DFT results

## Mg3RhAg2 (space group P4/mmm), In dopant on a Mg site (13-fold site), 1 in 12
DFT (PBEsol) results
substitutional energy: -0.09 eV

## HfIrIn (space group P-62m), (10-10) surface plane, 22.1 Å film
PET-MAD-S 1.6 (machine-learned potential) results
surface formation energy: 1.99 J m⁻²

## Hf3TiS4Se4 (space group Pm), 2D sheet, 1 layer
r²SCAN+rVV10 results
remark: doubtful: it includes the strain energy of another functional's geometry
E_f: -1.57 eV/atom

## In3Al2N2P3 (space group R3m)
DFT (PBEsol) results
calculated VBM–CBM gap: 0.00 eV

## Au2Ag7Sn3 (space group Amm2), Hg dopant on an Au site, 1 in 6
DFT (r2SCAN) results
remark: doubtful
DOS within ~0.4 eV of EF: 0.306 states/eV per atom

## Hf2Ni2Sn (space group P42/mnm), (100) surface plane, 7.0 Å film
DFT (PBEsol) results
DOS within ~0.4 eV of EF: 0.727 states/eV per atom

## ZrTaNi4 (space group F-43m)
PET-OMat-S (machine-learned potential) results
compression modulus: 187 GPa

## stannite Cu2ZnSiTe4, As dopant on a Te site, 1 in 16
MS-PBEl results
remark: doubtful: it includes the strain energy of another functional's geometry
substitutional energy: 0.49 eV

## Ti2Ni2GeSi (space group Pmc21), (110) surface plane, 9.7 Å film
hybrid DFT (HSE06) results
DOS within ~0.2 eV of EF: 0.457 states/eV per atom

## Ru4SeCl9Br2 (space group P1), middle pair
MACE-MPA-0 (machine-learned potential) results
remark: doubtful: it includes the strain energy of another functional's geometry
energy of the pair relative to the two isolated defects: -0.149 eV

## MgY3Pd2CuAl2 (space group Amm2), neutral Mg on the Al site, 36-atom cell
r²SCAN+SOC results
DOS within ~0.4 eV of EF: 0.593 states/eV per atom

## LaRu2GeN (space group Cmcm)
PET-MAD-S 1.6 (machine-learned potential) results
arithmetic mean of the Voigt and Reuss shear moduli: 59.15 GPa
VRH-averaged elastic modulus E: 157.3 GPa
ν (Hill average): 0.330
longitudinal wave velocity of the polycrystalline aggregate: 5.142 km/s
S-wave velocity of the polycrystalline material: 2.591 km/s
Debye characteristic temperature from elastic data: 342.4 K

## CaYIr4 (space group F-43m), neutral B interstitial, 24-atom cell, from the pure elements
DFT (PBEsol) results
defect formation enthalpy ΔHf: 1.54 eV

## SrTe (space group P63/mmc), (11-20) surface plane, 11.5 Å film
optPBE-vdW results
EA: 2.96 eV
measured: SrTe (Fm-3m): electron affinity = 2.4 eV (temperature dependence of conductivity and thermionic emission)

## LaAgF4 (space group P4/mmm), (101) surface plane, 9.9 Å film
DFT (r2SCAN) results
calculated Eg (direct): 3.348 eV

## TiNi2Si3 (space group I4/mmm), Pd dopant on a Ni site (5-fold site), 1 in 16
TM results
remark: doubtful: it includes the strain energy of another functional's geometry
substitutional energy: 1.05 eV